Ag2MgSnTe4 (No. 82) by HSE06 => calculated bandgap energy 1.1 eV
SrRhIrP2 (No. 154) by HSE06 => calculated bandgap energy 0.6 eV
Cu5Ga2Al3O10 (R-3m) by HSE06 => calculated bandgap energy 2.9 eV
ilmenite-type LiNbO3 (R-3) by HSE06 => calculated bandgap energy 5.6 eV [measured: LiNbO3 (R3c): optical gap 3.85 eV (single crystal, congruent composition, absorption edge at 322 nm)]
InGe2Se (No. 156) by HSE06+D3 => calculated bandgap energy 0.9 eV
Mn2Fe3Ni3 (P-4m2) by r2SCAN => calculated bandgap energy 0.0 eV
Na4SrBi2 (Fd-3m) by HSE06+D3 => calculated bandgap energy 0.9 eV
AgAlSi2As2P2 (No. 81) by HSE06 => calculated bandgap energy 1.6 eV
Cs4Hf3O7(O2) (No. 2) by r2SCAN => calculated bandgap energy 3.8 eV
Cs7Cu7O12(O2)2 (No. 12) by r2SCAN+U => calculated bandgap energy 1.4 eV
KLuMg6Se2S6 (R-3m) by HSE06 => calculated bandgap energy 2.9 eV
SrThP2 (No. 166) by r2SCAN+rVV10 => calculated bandgap energy 0.7 eV
BAsO3 (Cc) by G0W0 with spin-orbit coupling => calculated bandgap energy 7.5 eV
CuBe2BS4 (I-4) by HSEsol => calculated bandgap energy 3.0 eV
Sr2Ga2O5 (No. 61) by HSE06 => calculated bandgap energy 4.8 eV
BiAsO3 (No. 33) by DD-RSH-CAM with spin-orbit coupling => calculated bandgap energy 4.3 eV
VNiH3 (Cmcm) by r2SCAN => calculated bandgap energy 0.0 eV
TcGa2Sn (No. 64) by HSE06 => calculated bandgap energy 0.0 eV
Y3CoO (No. 62) by r2SCAN => calculated bandgap energy 0.0 eV
stannite CuZn2GaSe4 (No. 121) by HSE06 => calculated bandgap energy 1.8 eV
majindeite (Mg2Mo3O8) by PBE0 => calculated bandgap energy 3.8 eV
Tl4PbTe3 (I4/mcm) by HSE06 => calculated bandgap energy 0.4 eV [measured: band gap 0.19 eV (tetragonal, single crystal, ellipsometry / UV-vis diffuse reflectance)]
Cs2TlAs3P4 (No. 62) by DD-r2SCANH with spin-orbit coupling => calculated bandgap energy 2.1 eV
MgBeTi2V2O8 (No. 20) by r2SCANh => calculated bandgap energy 2.0 eV